First-principles data

At the GFN1-xTB (tight binding) level, rock-salt TiN in #225 (+1.2% biaxial strain in the (001) plane) shows an atomic volume of 9.3 A^3/atom. In the lab, unstrained TiN (Fm-3m) shows a volume of 9.49 Å³/atom (diffraction). At the DFT-PBE level, Nb2Se5 in I4/mmm shows an atomic volume of 40.3 A^3/atom. At the SevenNet-l3i5 (machine-learned potential) level, orthorhombic MgScLuGe2 in #65 shows an atomic volume of 20.5 A^3/atom. According to DFT-PBE, KBr in Pm-3m has an atomic volume of 32.6 A^3/atom. Measurements on KBr (Fm-3m) find a volume of 35.94 Å³/atom (diffraction). At the DFT-PBEsol level, rhombohedral CdGeN2 in #160 (at 12 GPa) shows an atomic volume of 12.5 A^3/atom. According to r2SCAN+D4, wurtzite GaP (+1.6% uniaxial strain along [11-20]) has an atomic volume of 20.2 A^3/atom. In experiments on unstrained GaP (F-43m), the volume is 20.24 Å³/atom (diffraction). At the DFT (LDA) level, orthorhombic NbRu2IrO8 in #35 shows an atomic volume of 10.6 A^3/atom. According to DFT-r2SCAN, orthorhombic Cu5AuSn2 in #38 (+1% biaxial strain in the (010) plane) has an atomic volume of 15.2 A^3/atom.